Simulation summary

Dy2MgTiO6 [No. 14] (temperature: 300) was studied in HSE, where its c-axis κl at room temperature obtained by solving the BTE at the HSE06 level equals 4.78 W/(m·K).

Within HSE, beta-NaFeO2-type MgSiN2 (temperature: 300, grain: 1000) is found to have a c-axis κl at room temperature obtained by solving the BTE at the HSE06 level of 60.79 W/(m·K). Experiment gives it a thermal conductivity of 23 W/(m K) (polycrystal, 300 K).

Within HSE, Ag2CdGeTe2Se2 [No. 5] (temperature: 300) is found to have a c-axis κl at room temperature obtained by solving the BTE at the HSE06 level of 1.04 W/(m·K).

Ga3VO7 [R3m] (temperature: 300) was studied in HSE, where its c-axis κl at room temperature obtained by solving the BTE at the HSE06 level equals 4.61 W/(m·K).

Within HSE, AgCdGaTe3 [No. 8] (temperature: 300) is found to have a c-axis κl at room temperature obtained by solving the BTE at the HSE06 level of 2.18 W/(m·K).

Within HSE, SrAs2O6 [No. 162] (temperature: 300) is found to have a c-axis κl at room temperature obtained by solving the BTE at the HSE06 level of 6.68 W/(m·K).

Within HSE, pseudobrookite Sc2TiO5 (temperature: 300) is found to have a c-axis κl at room temperature obtained by solving the BTE at the HSE06 level of 9.64 W/(m·K).

Ba4Cu2O7 [No. 14] (temperature: 300) was studied in HSE, where its c-axis κl at room temperature obtained by solving the BTE at the HSE06 level equals 3.31 W/(m·K).

Te2O5 [No. 4] (temperature: 300) was studied in HSE, where its c-axis κl at room temperature obtained by solving the BTE at the HSE06 level equals 3.11 W/(m·K).

Within HSE, ordered Mg0.5Cd0.5Te0.5Se0.5 [No. 160] (temperature: 300) is found to have a c-axis κl at room temperature obtained by solving the BTE at the HSE06 level of 6.83 W/(m·K).

La2ZnTiO6 [No. 14] (temperature: 300) was studied in HSE, where its c-axis κl at room temperature obtained by solving the BTE at the HSE06 level equals 3.47 W/(m·K).

YBiO3 [No. 161] (temperature: 300) was studied in HSE, where its c-axis κl at room temperature obtained by solving the BTE at the HSE06 level equals 3.98 W/(m·K).